DFT results

Task: estimate the hybrid DFT (HSE06) result for Pt2SSeTe2 in R3m, no. 160 (remark: doubtful: it includes the strain energy of another functional's geometry).
Answer: enthalpy of formation 0.0 eV per atom

Task: estimate the DFT (r2SCAN) result for Sc4InB2S in P-6m2, no. 187.
Answer: enthalpy of formation -0.8 eV per atom

Q: What does DFT (r2SCAN) give for ZnV2O6 (zinc metavanadate) in Amm2, no. 38 (pressurized to 4 GPa)?
A: The V/N is 14 Å³/atom.
As measured, ZnV2O6 (C2) at ambient pressure has a volume of 11.07 Å³/atom (diffraction).

Q: What does PET-OMat-S (machine-learned potential) give for K2CaSnS4 in P2/m, no. 10?
A: The lowest Γ-point phonon frequency excluding acoustic modes (imaginary reported as negative) is 63.88 cm-1.

Task: estimate the hybrid DFT (HSE06) result for AuMnSb in P4/nmm, no. 129 (remark: not the ground state).
Answer: total magnetic moment per atom 1.6 Bohr magnetons per atom

Q: What does MS1 give for ScSn2TaO6 in Amm2, no. 38?
A: The V/N is 14 Å³/atom.

Task: estimate the DFT-LDA result for KLi5F6 in C2/m, no. 12.
Answer: CBM effective mass 0.75 m0

Task: estimate the GAM result for Cu2ZnGeSeS2Te in Cm.
Answer: ΔE_mix vs. Cm Cu2ZnGeS3Te and Cm Cu2ZnGeSe3Te 10.05 meV/atom